DFT results

* Mg6AuGa [I4/mmm, #139]: DFT-PBEsol formation energy per atom -0.18 eV per atom
* Mg8LaZn4 [I4/mmm, #139], Al_Zn center (site 1 of 2), substitution level 1/16: DFT-HSE06 (remark: doubtful) N(E) within ~0.4 eV of E_F 0.260 states/eV per atom
* Zr3GeO(110) surface [Cmcm, #63], 13.4 Å thick: DFT-HSE06 computed band gap 0.00 eV
* Rh2PtAl [I-4m2], Ge substituting for Al, 1 in 8: DFT-HSE06 N(E) within ~0.4 eV of E_F 0.742 states/eV per atom
* Ba2Cd2Sb3 [C2/m, #12]: DFT-r2SCAN lattice parameter along the a axis 18.28 angstrom, unit-cell edge length b 4.874 angstrom, unit-cell edge length c 13.53 angstrom, cell angle beta (conventional cell) 126.8 °; vs expt.: a = 18.072, b = 4.824, c = 13.403 Å (170 K, X-ray diffraction, on the paper's own axes)
* Co5Pt3Pd2 [P4/mmm, #123], Au_Co center (next to 4 Co, 4 Pd and 4 Pt), x_Au = 20%: r²SCAN+rVV10 N(E) within ~0.4 eV of E_F 0.793 states/eV per atom, spin polarisation near the Fermi level -62.70 %, net μ_spin per cell 9.897 Bohr magnetons, largest local spin magnetic moment μ_spin 2.191 Bohr magnetons
* Pd6Zn2B [Fm-3m, #225]: BEEF-vdW (remark: doubtful: it includes the strain energy of another functional's geometry) formation energy per atom -0.37 eV per atom
* WMoTe4 [Cmm2], sheet, 2 layers: DFT-r2SCAN electron affinity (EA) 3.79 eV
* Ti12SnPb3 [Imm2, #44]: DFT-PBEsol polycrystalline longitudinal sound velocity 4.676 km s⁻¹, polycrystalline shear wave velocity 2.166 km s⁻¹, Debye temperature Θ_D from the average sound velocity 278.4 K
* Ba2H3Br [P-3m1, #164], O_H center (12-fold site), x_O = 16.7%: PBEsol+D3(BJ) computed largest eigenvalue gap in the neighborhood of the Fermi level 2.105 eV, computed energy of the lowest unoccupied state relative to the highest occupied state 0.000 eV
* vanadium(IV) selenide [P6_3/mmc, #194], Vac_Se^0 center (site 2 of 2), 36-atom supercell: HISS largest local spin magnetic moment μ_spin 1.946 Bohr magnetons
* NbVN2 [P-6m2], B substituting for N (next to 6 V), 1 in 24: rVV10 N(E) within ~0.4 eV of E_F 0.395 states/eV per atom
* Pt2Au(110) surface [I4/mmm, #139], 9.9 Å thick: LDA (VWN) N(E) within ~0.2 eV of E_F 1.395 states/eV per atom
* V2Ti2O7 [C2/m, #12], Fe_Ti center, substitution level 1/6: DFT-r2SCAN lattice parameter along the a axis 6.152 angstrom, unit-cell edge length b 8.541 angstrom, unit-cell edge length c 5.099 angstrom, mean dopant–neighbour distance over the 5 closest atoms 1.931 angstrom, atomic volume change ΔΩ/Ω_0 0.013 %
* SrNi4O8 [R-3m, #166]: PBEsol+DMFT largest long-lived d-shell local moment in the paramagnetic state 1.678 Bohr magnetons, largest instantaneous d-shell magnetic moment 1.773 Bohr magnetons
* CoC4N2H8O4 [C2/m, #12], H_i^0 center, 38-atom supercell: DD-r²SCANH (remark: doubtful) computed largest eigenvalue gap in the neighborhood of the Fermi level 3.025 eV